cubic HgTe (No. 216) by DFT-LDA => average volume per atom 33.2 Å³ per atom [experimental value: volume 33.70 Å³/atom (diffraction)]
CsCl-type MnZn, gallium atom occupying a zinc lattice site, 1 in 16 by r²SCAN+rVV10 => average DOS within approximately ±0.4 eV of the Fermi level 0.407 states/eV per atom, total spin magnetic moment of the cell 0.000 μB, maximum local spin moment 3.773 μB
rhombohedral CSi3 (No. 160), (11-20) facet, 5.1 Å film by DFT (PBEsol) => work function φ 5.09 eV
w-BN (P63mc), Zn substituting for B, 1 in 24 by HSEsol (remark: doubtful) => total spin magnetic moment of the cell 0.250 μB, maximum local spin moment 0.034 μB
Heusler-type Mn3Si, (1 1 0) facet, 7.9 Å film by DFT (PBEsol) (remark: doubtful: the run may have ended in a false, metastable or unconverged electronic or spin state) => net spin moment 0.86 μB per atom
MgCu3 (R-3m), (11-20) surface, 5.4 Å film by EAM (force field) => specific surface energy 0.99 J m⁻²
stishovite (SiO2) (P42/mnm), (110) surface, 8.9 Å film by DFT-LDA (remark: doubtful: it includes the strain energy of another functional's geometry) => specific surface energy 1.74 J m⁻² [experimental value: SiO2 (amorphous): mean surface energy 0.259 J/m² (296 K, surface in air, HF solution calorimetry)]
orthorhombic NiAuSn8 (No. 21) by DFT-LDA => bulk modulus 70 GPa
MnP-type WP (No. 62) by DFT (PBE) => average DOS within approximately ±0.2 eV of the Fermi level 0.409 states/eV per atom
orthorhombic FeOF (No. 31), neutral fluorine monovacancy, 24-atom cell by DFT (PBEsol) => total spin magnetic moment of the cell 0.910 μB, maximum local spin moment 3.288 μB
rhombohedral Pb2CGe (No. 160) by DFT (r2SCAN) => average DOS within approximately ±0.4 eV of the Fermi level 0.245 states/eV per atom
orthorhombic W3MoSi8 (No. 65), (0 1 0) facet, 11.8 Å film by DFT (PBE) => mean distance to the closest neighbouring atom 2.570 angstrom, film thickness (nucleus to nucleus) 10.35 angstrom, shortest interatomic distance 2.524 angstrom